Computed values

[B1WC] lanthanum cobalt aluminum sulfide (La3CoAlS7) (P63), ferromagnetically ordered: maximum spin magnetic moment on a single atom = 2.461 Bohr magnetons
[vdW-DF-cx] barium iridium oxide (Ba3IrO6) (C2/m): maximum spin magnetic moment on a single atom = 1.437 Bohr magnetons
[PBEsol+U] SrBiFeNbO6 (R3), (0001) biaxial strain, ε_∥ = -2.25%, ε_⊥ = 0: maximum spin magnetic moment on a single atom = 3.780 Bohr magnetons
[r2SCAN0] cesium manganese bismuth chloride (CsMnBiCl6) (P312): maximum spin magnetic moment on a single atom = 4.595 Bohr magnetons
[r2SCAN+D3(BJ)] β-oxygen: maximum spin magnetic moment on a single atom = 0.832 Bohr magnetons
[r2SCAN] barium iron copper oxide (Ba2FeCuO4) (C2/m), pressure: 4.5 GPa: maximum spin magnetic moment on a single atom = 2.528 Bohr magnetons
[HSE06] indium manganese gallium chloride (InMnGaCl6) (P312), ↑↓↑↓ spin stacking of (10-11) planes: maximum spin magnetic moment on a single atom = 4.549 Bohr magnetons
[r2SCAN] SmOF (samarium oxyfluoride) (P4/nmm): maximum spin magnetic moment on a single atom = 4.840 Bohr magnetons
[PBEsol+SOC] cesium scandium manganese iodide (CsScMnI6) (P312): maximum spin magnetic moment on a single atom = 4.306 Bohr magnetons, maximum on-site orbital magnetic moment (absolute value) = 0.029 Bohr magnetons
[AM05] magnesium manganese fluoride (MgMnF6) (P312): maximum spin magnetic moment on a single atom = 2.652 Bohr magnetons
[TASK] TiMoTaO6 (P-31c): maximum spin magnetic moment on a single atom = 2.575 Bohr magnetons
[MS2] barium copper nickel fluoride (BaCuNiF6) (C2): maximum spin magnetic moment on a single atom = 1.771 Bohr magnetons
[B3PW91] GdSBr (P4/nmm): maximum spin magnetic moment on a single atom = 6.857 Bohr magnetons
[HSE06] NaCuMnSe2 (Cm), -0.8% biaxial strain in the (001) plane: maximum spin magnetic moment on a single atom = 4.380 Bohr magnetons
[HSE06] uranium palladium silicide (UPd2Si2) (I4/mmm), (001) biaxial strain, ε_∥ = +3.6%, ε_⊥ = 0 (remark: doubtful: the result may have an error that comes from the set-up or the analysis): maximum spin magnetic moment on a single atom = 2.555 Bohr magnetons; vs observed: unstrained UPd2Si2 (ThCr2Si2 type, I4/mmm): ordered moment 1.9 μB (for U, 8 K, elastic neutron scattering)
[SCAN+rVV10] cadmium vanadium oxide (Cd2V3O8) (C2/m): maximum spin magnetic moment on a single atom = 1.015 Bohr magnetons
[LMBJ] sodium gold cobalt oxide (Na2AuCoO4) (Pm), pressure: 4 GPa: maximum spin magnetic moment on a single atom = 1.957 Bohr magnetons
[PBEsol+U] wolframite-type NiMoO4 (P2/c), +0.8% uniaxial strain along [010]: maximum spin magnetic moment on a single atom = 1.728 Bohr magnetons; vs observed: unstrained NiMoO4 (C2/m): ordered moment 1.62 μB (for Ni, 1.5 K, neutron powder diffraction)
[HSE06] CeZnPO (R-3m): maximum spin magnetic moment on a single atom = 0.936 Bohr magnetons
[HSE06+D3(BJ)] barium vanadium iodide (BaVI4) (P2/m), 120° spin spiral: maximum spin magnetic moment on a single atom = 2.690 Bohr magnetons, energy relative to the ferromagnetically initialized solution = -0.427 meV per V atom
[rVV10+SOC] NdHI2 (R3m) (remark: not the ground state): maximum spin magnetic moment on a single atom = 2.879 Bohr magnetons, maximum on-site orbital magnetic moment (absolute value) = 0.793 Bohr magnetons
[vdW-DF-cx] cobalt tin chloride (CoSnCl6) (R-3): maximum spin magnetic moment on a single atom = 2.432 Bohr magnetons
[LDA] sodium iron hydride (NaFeH3) (P63/mmc), parallel magnetic moments (remark: doubtful: the result may have an error that comes from the set-up or the analysis): maximum spin magnetic moment on a single atom = 1.249 Bohr magnetons
[HSE06] barium lanthanum manganese sulfide (BaLaMn2S5) (P4/mmm), -1.5% biaxial strain parallel to (001): maximum spin magnetic moment on a single atom = 4.137 Bohr magnetons